According to HSE, an isolated sheet of trigonal PtS₂ (space group P3̄m1) (1 ML) has a VBM depth below vacuum of 7.10 eV.
According to GGA-PBE, a neutral interstitial C atom (Cᵢ) in tetragonal Fe (space group I4/mmm) (calculated in a cell of 32 atoms) has a maximum host-atom displacement of 0.143 Å.
According to vdW-DF-C09, F incorporated on the O sublattice (F_O) (site 2 of 3) in orthorhombic BaSrHf₂O₆ (space group Imm2) (doped with 16.7% fluorine) (remark: doubtful) has a net μ_spin per cell of 0.042 Bohr magnetons and a highest spin magnetic moment among all atomic sites of 0.016 Bohr magnetons.
At the GGA-PBE level, KAlMo2O8 (space group P-3m1) shows a unit-cell edge length a of 5.609 Å and a lattice parameter c of 7.330 Å. In the lab, it shows a = 5.545, c = 7.07 Å.
According to r²SCAN, tetragonal SnSiO₄ (space group I4₁md) has an electron band mass of 0.30 m0.
At the GGA-PBE level, an orthorhombic GaAlN₂(100) slab (space group Pmn2₁) (film 7.9 angstroms in thickness) shows a surface energy γ of 1.92 J/m^2.
At the GGA-PBE level, rhombohedral BaTiO₃ shows a unit-cell edge length a of 5.727 Å and a lattice parameter c of 7.070 Å. In the lab, it shows a = 5.655, c = 6.953 Å (diffraction).
At the RPBE level, Ba incorporated on the La sublattice (Ba_La) in hexagonal LaRu₃Si₂ (space group P6/mmm) (substitution level 1/6) (remark: doubtful: it includes the strain energy of another functional's geometry) shows an energy of substitution of 2.17 eV.
At the GGA-PBEsol level, the (100) surface of SrRu2As2 (space group I4/mmm) (4.2 Å film) shows a surface energy γ of 1.53 J/m^2.
According to WC, rhombohedral ScInGa₂O₆ (space group R3) has an electron band mass of 0.28 m0.
According to GGA-PBE, rhombohedral InGaScAlO₆ (space group R3) has a cell volume per atom of 10.8 Å^3/atom.
According to HSE, 2H-SiC (space group P63mc) has a calculated largest eigenvalue gap in the neighborhood of the Fermi level of 3.185 eV and a calculated gap between the highest occupied and lowest unoccupied levels of 3.185 eV. Experiment gives it a band gap of 3.3 eV (2H, indirect).